First-principles data

r2SCAN+rVV10 run on Pd2TiO6 (P-31m) (remark: doubtful) finished: direction-averaged hole mass m_h (harmonic mean) = 1.867 m_0
SOGGA run on NiSn (P63/mmc) finished: mean atomic volume = 16.6 Å^3/atom; vs lab value: volume = 18.18 Å³/atom (diffraction)
HSE06 hybrid DFT run on PdSrF6 (Fm-3m), under biaxial strain of +3% in the (001) plane (remark: without LO-TO splitting) finished: highest-frequency Γ mode without LO–TO splitting = 618 cm^-1
r2SCAN meta-GGA run on CuCo2Hf (P4/mmm) (remark: without LO-TO splitting) finished: highest-frequency Γ mode without LO–TO splitting = 261 cm^-1
DFT (PBEsol) run on ScInRb2S4 (P2/m) finished: formation energy = -1.34 eV per atom
optB86b-vdW run on barium nickelate (P6_3mc) finished: calculated energy band gap = 1.13 eV
DFT (PBEsol) run on Zn3Hg3Se4Te2 (Cm) finished: calculated energy band gap = 0.00 eV
r2SCAN meta-GGA run on Ga4B2As3Sb3 (P3m1), +1.5% biaxial strain in the (0001) plane, other dimensions held finished: lowest zone-center optical phonon frequency (negative if imaginary) = 35.96 cm^-1
TASK run on HgBeSi2P4 (I-4) finished: direction-averaged hole mass m_h (harmonic mean) = 0.298 m_0
r2SCAN meta-GGA run on Ir4N (Pm-3m) finished: mean atomic volume = 13.2 Å^3/atom
SevenNet-0 (machine-learned potential) run on Zn3CaSr2 (P4/mmm) finished: formation energy = -0.21 eV per atom
PET-MAD-S 1.6 (machine-learned potential) run on VAg3S2Te2 (Cmm2) finished: lowest zone-center optical phonon frequency (negative if imaginary) = 32.46 cm^-1, lattice thermal conductivity at room temperature, averaged over x, y and z = 1.027 W/mK, κ_l,avg (300 K, no isotope scattering) = 1.029 W/mK